C2H7GdO8S (P-1): calculated and measured properties

Volume
- calculated, r2SCAN+rVV10: 9.05 Å³/atom
- lab: 9.39 Å³/atom (293 K, diffraction)